First-principles data

Compound & Space group & Case & Functional & Remark & Result & experiment \\
\hline
Sr3ZnPtO6 & R-3c & Cd on the Zn site, 1-in-4 replacement & HSE & - & calculated width of the largest electronic gap close to EF 4.151 eV; calculated energy separation between the highest filled and lowest empty states 4.151 eV & - \\
O1-NiO2 & P-3m1 & Sn substituting for Ni, 1 in 9 & DD-r2SCANH & - & calculated width of the largest electronic gap close to EF 2.083 eV; calculated energy separation between the highest filled and lowest empty states 2.083 eV & - \\
ScGe2TaO8 & I-4 & neutral O vacancy (site 2 of 2), supercell of 24 atoms & HSE & - & calculated width of the largest electronic gap close to EF 3.430 eV; calculated energy separation between the highest filled and lowest empty states 3.430 eV & - \\
Ca2MgO3 & P-3m1 & P on the O site (next to 3 Ca and 3 Mg), 1-in-12 replacement & GGA-PBEsol & - & calculated width of the largest electronic gap close to EF 2.268 eV; calculated energy separation between the highest filled and lowest empty states 0.000 eV & - \\
Sr2CaPbSe4 & P2/m & - & TM & - & calculated width of the largest electronic gap close to EF 2.270 eV; calculated energy separation between the highest filled and lowest empty states 2.270 eV & - \\
BeSe8 & P1 & distant pair & HSE06+D3(BJ) & - & calculated width of the largest electronic gap close to EF 1.083 eV; calculated energy separation between the highest filled and lowest empty states 1.083 eV & - \\
Ga4Al3As7 & P1 & Zn on the Ga site (site 2 of 2), 1-in-8 replacement & rev-vdW-DF2 & - & calculated width of the largest electronic gap close to EF 0.950 eV; calculated energy separation between the highest filled and lowest empty states 0.000 eV & - \\
Cd2Zn3SSe4 & C2 & Li on the Zn site (next to 1 S and 3 Se), 1-in-9 replacement & HSE & doubtful: the k-mesh, or the interpolation on it, may be too coarse & calculated width of the largest electronic gap close to EF 2.188 eV & - \\
BeCu2Cl4 & I-42m & - & HSE & - & calculated width of the largest electronic gap close to EF 4.041 eV; calculated energy separation between the highest filled and lowest empty states 4.041 eV & - \\
Ra2ZrO4 & I4/mmm & - & M06-SX & - & calculated width of the largest electronic gap close to EF 4.884 eV; calculated energy separation between the highest filled and lowest empty states 4.884 eV & - \\
AgInSSe & I2_12_12_1 & Tl on the In site, 1-in-8 replacement & B3LYP & - & calculated width of the largest electronic gap close to EF 1.241 eV; calculated energy separation between the highest filled and lowest empty states 1.241 eV & - \\
Y4Se5Te & C2/m & - & SCAN+rVV10 & - & calculated width of the largest electronic gap close to EF 0.548 eV; calculated energy separation between the highest filled and lowest empty states 0.548 eV & - \\
HfSn3O8 & Cm & neutral O vacancy (site 8 of 8), supercell of 36 atoms & DD-r2SCANH & - & calculated width of the largest electronic gap close to EF 3.312 eV; calculated energy separation between the highest filled and lowest empty states 3.312 eV & - \\
AcScO3 & Imma & - & HSE & - & calculated width of the largest electronic gap close to EF 5.771 eV; calculated energy separation between the highest filled and lowest empty states 5.771 eV & - \\
3R-CuAlO2 & - & - & DD-RSH-CAM & - & calculated width of the largest electronic gap close to EF 4.462 eV; calculated energy separation between the highest filled and lowest empty states 4.462 eV & - \\
monoclinic ZnAs2 & - & Cd on the Zn site (site 1 of 2), 1-in-16 replacement & HSE & - & calculated width of the largest electronic gap close to EF 0.838 eV; calculated energy separation between the highest filled and lowest empty states 0.838 eV & undoped ZnAs2 (monoclinic, P21/c): band gap = 1.05 eV (exciton optical spectroscopy) \\
Cd9SnSe8 & Cm & middle pair & HSE & - & calculated width of the largest electronic gap close to EF 0.623 eV; calculated energy separation between the highest filled and lowest empty states 0.623 eV & - \\
SrLaCuSe3 & P-1 & neutral Cu-on-Se antisite defect (3-fold site), supercell of 36 atoms & HSE & - & calculated width of the largest electronic gap close to EF 1.633 eV; calculated energy separation between the highest filled and lowest empty states 0.000 eV & - \\
B3 ZnO & - & As on the O site, 1-in-16 replacement & MVS & doubtful & calculated width of the largest electronic gap close to EF 0.655 eV & undoped ZnO (zinc blende, F-43m): band gap = 3.27 eV \\
orthorhombic perovskite BaTiO3 & - & neutral O vacancy (next to 2 Ti), supercell of 30 atoms & HSE & - & calculated width of the largest electronic gap close to EF 2.307 eV; calculated energy separation between the highest filled and lowest empty states 0.000 eV; total spin magnetic moment of the cell 2 Bohr magnetons; maximum spin magnetic moment on a single atom 0.370 Bohr magnetons & BaTiO3 (P4mm): band gap = 3.3 eV (n-type) \\
Ti2MnF9 & P-3m1 & - & r2SCANh & - & calculated width of the largest electronic gap close to EF 2.268 eV; maximum spin magnetic moment on a single atom 4.629 Bohr magnetons & - \\
MgCd4S3Se2 & Cm & - & B3PW91 & - & calculated width of the largest electronic gap close to EF 2.113 eV; calculated energy separation between the highest filled and lowest empty states 2.113 eV & - \\
Cd3HgS4 & P-43m & Ga on the Hg site, 1-in-4 replacement & HSE & - & calculated width of the largest electronic gap close to EF 1.593 eV; calculated energy separation between the highest filled and lowest empty states 0.000 eV & - \\
Al4TiGeO10 & Amm2 & neutral Ti-on-Al antisite (site 2 of 2), 48-atom cell & SCAN+rVV10 & - & calculated width of the largest electronic gap close to EF 3.571 eV; calculated energy separation between the highest filled and lowest empty states 0.205 eV & - \\